First-principles data

Co5NiRu2 in I4/mmm by BEEF-vdW => theoretical Eg 0.0 eV
wolframite-type manganese molybdate by HSE06 => theoretical Eg 1.7 eV
hydrogen chloride in Fm-3m, at 1.5 GPa by r2SCAN-L => theoretical Eg 0.0 eV
beta-GaS in P63/mmc, -1.5% uniaxial strain along [11-20] by r2SCAN0 => theoretical Eg 3.4 eV; vs experiment: unstrained GaS (P63/mmc): band gap = 2.5 eV
ordered BaHf0.75Ti0.25O3 in Amm2 by PBEsol => theoretical Eg 2.8 eV
C8H5ClN4 in P-1 by DSH+SOC => theoretical Eg 5.3 eV
Ruddlesden-Popper strontium orthostannate in I4/mmm, at 1.5 GPa by MVS => theoretical Eg 4.2 eV; vs experiment: Sr2SnO4 (Cmce) at ambient pressure: optical gap = 4.6 eV (roughly, at an unstated temperature, by optical absorption)
F11O5Sb7 in C2 by TASK => theoretical Eg 4.9 eV